How well do first-principles methods describe K2Th(AsO4)2 (P21/c)?

### Volume
| source | value | notes |
|---|---|---|
| expt. | 15.03 Å³/atom | 293 K, diffraction |
| r²SCAN | 15.21 Å³/atom | calculated |